First-principles data

Pd<sub>4</sub>Bi<sub>3</sub> in I4/mmm, neutral Va<sub>Pd</sub> defect (14-fold site), simulation box of 35 atoms by hybrid DFT (HSE06) → density of states within about 0.4 eV of the Fermi level 0.307 states/eV per atom
Ge4Si in Cm by hybrid DFT (HSE06) → computed widest gap near the Fermi level 0.973 eV, computed gap between filled and empty levels 0.973 eV; vs observed: Ge0.8Si0.2 (diamond, random alloy, Fd-3m): band gap = 0.85 eV (300 K)
LaScRhSi2 in I-4m2, (100) surface, 4.2 Å film by vdW-DF (remark: doubtful: it includes the strain energy of another functional's geometry) → surface energy 1.37 J/m2
ordered Mg<sub>0.875</sub>Zn<sub>0.125</sub> in P3m1, neutral Mg<sub>Zn</sub> defect, simulation box of 72 atoms by DFT (PBEsol) → density of states within about 0.4 eV of the Fermi level 0.363 states/eV per atom